Simulation summary

With MACE-MPA-0 (machine-learned potential), we obtain for Ru3Rh2Ag [P3m1] a formation energy of 0.17 eV/atom. With RPA@r2SCAN, we obtain for MgScCu2Ga2 [P-3m1] a formation energy of -0.38 eV/atom. Calculations on InGa3PSbAs2 [Pmm2] with PBEsol yield a formation energy of -0.24 eV/atom. With r2SCAN+SOC, we obtain for Ga3AlNAs3 [Pmm2] (remark: doubtful: it includes the strain energy of another functional's geometry) a formation energy of -0.44 eV/atom. Calculations on Mg3MoP4 [Pmn21] with optB86b-vdW (remark: doubtful: it includes the strain energy of another functional's geometry) yield a formation energy of -0.29 eV/atom. Calculations on VZn3 [P63/mmc] with vdW-DF-cx (remark: doubtful: it includes the strain energy of another functional's geometry) yield a formation energy of -0.01 eV/atom. With RPA@r2SCAN, we obtain for nickel monoboride [Pnma] a formation energy of -0.15 eV/atom. As measured, NiB (Cmcm) has a formation enthalpy of -46 kJ/mol (quoted from thermochemical reference data). With PBEsol, we obtain for barium titanium sulfide [C2/m] a formation energy of -1.76 eV/atom. With BEEF-vdW, we obtain for ordered Hf0.5Zr0.5CoAs [P-4m2] a formation energy of -0.78 eV/atom. With PET-MAD-S 1.6 (machine-learned potential), we obtain for Zn6Te5Se [Cm] a formation energy of -0.63 eV/atom. Calculations on LaNiRuSn2 [I-4m2] with PBEsol yield a formation energy of -0.39 eV/atom. With RPA@r2SCAN, we obtain for ordered Ga0.5Al0.5P [P-4m2] a formation energy of -0.67 eV/atom.